DFT results

compound & symmetry & system & functional & result & experimental value \\
\hline
CsGaS2-mC16 & C2/c, monoclinic & - & HSE06 & volume per atom 32.5 Å³/atom & volume 30.83 Å³/atom (diffraction) \\
Li2ThI6 & P-31c, trigonal & - & r2SCAN+rVV10 & bulk modulus 18 GPa & - \\
CsY3In2Se6 & P-1, triclinic & - & HSE06 & calculated E_g^dir 2.47 eV & - \\
ScPd5Au4 & Cmmm, orthorhombic & - & r2SCAN & volume per atom 16.3 Å³/atom & - \\
LiAlZr6I12 & R-3 & (11-20) surface & r2SCAN+rVV10 & surface energy γ 0.25 J/m2 & - \\
MgWN2 & P-6m2, hexagonal & - & r2SCAN & ΔE_f -1.05 eV/atom & - \\
Mg5RhPd5Bi & Pmma, orthorhombic & - & r2SCAN & ΔE_f -0.58 eV/atom & - \\
La2O3 & Pbcn, orthorhombic & (001) face & r2SCAN & surface energy γ 0.92 J/m2 & - \\